Simulation summary

Formula; Symmetry; System; Functional; Result; experimental value
orthorhombic TiIrCu; Cmcm; external pressure of 5 GPa; DFT (PBEsol); "lattice constant a 2.962 Å; lattice constant b 12.97 Å; lattice constant c 4.191 Å; density 12.53 g/cm³; mean distance to the nearest neighbour 2.579 Å; shortest distance from Cu to its first shell of neighbours 2.575 Å"; -
orthorhombic LaTeCl; Pmmn; -; r²SCAN+D3(BJ); "lattice constant a 4.490 Å; lattice constant b 6.282 Å; lattice constant c 7.940 Å; density 4.477 g/cm³; mean distance to the nearest neighbour 2.941 Å; mean distance from Te to its 4 nearest neighbours 3.211 Å"; -
HfZr2B6; P6/mmm; -; DFT (r2SCAN); "lattice constant a 5.467 Å; lattice constant c 3.530 Å; density 7.737 g/cm³; mean distance to the nearest neighbour 2.056 Å"; -
tetragonal Li2MgGeTe4; I-4; +2% equibiaxial strain in (001); DFT (r2SCAN); "lattice constant a 6.592 Å; lattice constant c 11.74 Å; density 4.043 g/cm³; mean distance to the nearest neighbour 2.680 Å; shortest distance from Te to its first shell of neighbours 2.603 Å; longest distance from Te to its first shell of neighbours 2.895 Å"; -
rhombohedral AuCrS2; R-3m; +1% equibiaxial strain in (10-10); hybrid DFT (HSE06); "lattice constant a 3.542 Å; lattice constant c 21.49 Å; density 6.616 g/cm³; mean distance to the nearest neighbour 2.340 Å; shortest distance from Cr to its first shell of neighbours 2.406 Å; longest distance from Cr to its first shell of neighbours 2.416 Å"; unstrained AuCrS2 (R-3m): a = 3.502, c = 21.531 Å (powder X-ray diffraction)
InGeS3; C2/m; -3% biaxial strain in the (001) plane; r²SCAN+D3(BJ); "lattice constant a 11.95 Å; lattice constant b 3.519 Å; lattice constant c 10.54 Å; density 4.251 g/cm³; mean distance to the nearest neighbour 2.289 Å; shortest distance from S to its first shell of neighbours 2.202 Å"; -
monoclinic Cu2InGaSe2Te2; C2; -; DFT (r2SCAN); "lattice constant a 8.379 Å; lattice constant b 11.81 Å; lattice constant c 5.924 Å; density 5.798 g/cm³; mean distance to the nearest neighbour 2.499 Å; β of the conventional cell 134.9 °"; -
trigonal CsRbLiInH6; P3m1; +1.6% equibiaxial strain in (0001); DFT (r2SCAN); "lattice constant a 6.306 Å; lattice constant c 5.132 Å; density 3.253 g/cm³; mean distance to the nearest neighbour 2.211 Å; shortest distance from Li to its first shell of neighbours 2.054 Å; longest distance from Li to its first shell of neighbours 2.058 Å"; -
AlB2-type YB2; P6/mmm; -; DFT (PBEsol); "lattice constant a 3.271 Å; lattice constant c 3.818 Å; density 5.187 g/cm³; mean distance to the nearest neighbour 2.154 Å"; a = 3.304, c = 3.843 Å (polycrystal, X-ray diffraction), density = 5.07 g/cm³ (AlB2 type, X-ray density)
triclinic HgSc2SeTe3; P1; -; DFT (r2SCAN); "lattice constant a 6.216 Å; lattice constant b 6.342 Å; lattice constant c 7.684 Å; density 5.034 g/cm³; mean distance to the nearest neighbour 2.698 Å"; -
Sc2GaN3; P-3m1; +1% biaxial strain in the (0001) plane; DFT (r2SCAN); "lattice constant a 3.174 Å; lattice constant c 7.523 Å; density 5.100 g/cm³; mean distance to the nearest neighbour 2.209 Å; shortest distance from N to its first shell of neighbours 2.179 Å; longest distance from N to its first shell of neighbours 2.252 Å"; -
rhombohedral Cd3Zn2SSe4; R3m; -; DFT (r2SCAN); "lattice constant a 4.156 Å; lattice constant c 51.41 Å; density 5.285 g/cm³; mean distance to the nearest neighbour 2.515 Å"; -
tetragonal BaCa4Mg; P4/mmm; -; DFT (r2SCAN); "lattice constant a 4.110 Å; lattice constant c 15.20 Å; density 2.083 g/cm³; mean distance to the nearest neighbour 3.712 Å; mean distance from Ca to its 13 nearest neighbours 3.968 Å"; -
tetragonal YPtAuAg; I-4m2; -0.5% [001] uniaxial strain; DFT (r2SCAN); "lattice constant a 4.235 Å; lattice constant c 8.374 Å; density 13.02 g/cm³; mean distance to the nearest neighbour 2.978 Å; shortest distance from Ag to its first shell of neighbours 2.978 Å; longest distance from Ag to its first shell of neighbours 2.994 Å"; -
cubic MnAl; Pm-3m; -; DFT (r2SCAN); "lattice constant a 3.026 Å; density 4.910 g/cm³; mean distance to the nearest neighbour 2.621 Å"; "a = 2.98 Å (CsCl type); MnAl (τ (L1_0), P4/mmm): density = 5.2 g/cm³"
trigonal InGa3PSb3; P3m1; -; DFT (r2SCAN); "lattice constant a 4.280 Å; lattice constant c 14.20 Å; density 5.311 g/cm³; mean distance to the nearest neighbour 2.577 Å; shortest distance from Ga to its first shell of neighbours 2.383 Å; longest distance from Ga to its first shell of neighbours 2.674 Å"; -
Ti2NbIn; P4/mmm; -; DFT (r2SCAN); "lattice constant a 3.365 Å; lattice constant c 6.467 Å; density 6.882 g/cm³; mean distance to the nearest neighbour 2.836 Å"; -
orthorhombic Mg2TeO5; Cmcm; -; hybrid DFT (HSE06); "lattice constant a 3.856 Å; lattice constant b 10.18 Å; lattice constant c 9.898 Å; density 4.382 g/cm³; mean distance to the nearest neighbour 1.920 Å; mean distance from Te to its 6 nearest neighbours 1.918 Å"; -
Sc2ZnAl; P4/mmm; +2% biaxial strain in the (110) plane; DFT (r2SCAN); "lattice constant a 3.353 Å; lattice constant c 6.924 Å; density 3.889 g/cm³; mean distance to the nearest neighbour 2.892 Å; shortest distance from Zn to its first shell of neighbours 2.875 Å; longest distance from Zn to its first shell of neighbours 2.929 Å"; -
trigonal TiPt2Se6; P-3m1; external pressure of 8 GPa; r²SCAN+D3(BJ); "lattice constant a 3.616 Å; lattice constant c 15.03 Å; density 8.893 g/cm³; mean distance to the nearest neighbour 2.493 Å"; -
trigonal In5GaP5As; P3m1; +2% equibiaxial strain in (11-20); DFT (r2SCAN); "lattice constant a 4.197 Å; lattice constant c 20.77 Å; density 4.655 g/cm³; mean distance to the nearest neighbour 2.533 Å; shortest distance from As to its first shell of neighbours 2.605 Å; longest distance from As to its first shell of neighbours 2.668 Å"; -
tetragonal YHfIr2; P4/mmm; -; DFT (r2SCAN); "lattice constant a 3.217 Å; lattice constant c 7.225 Å; density 14.47 g/cm³; mean distance to the nearest neighbour 2.845 Å; mean distance from Ir to its 13 nearest neighbours 3.026 Å"; -
rhombohedral Sn3Ge11; R3m; -; DFT (r2SCAN); "lattice constant a 4.157 Å; lattice constant c 71.33 Å; density 5.390 g/cm³; mean distance to the nearest neighbour 2.506 Å"; -
tetragonal CuAlCl4; I-4; -; DFT (PBEsol); "lattice constant a 5.473 Å; lattice constant c 9.873 Å; density 2.609 g/cm³; mean distance to the nearest neighbour 2.181 Å"; -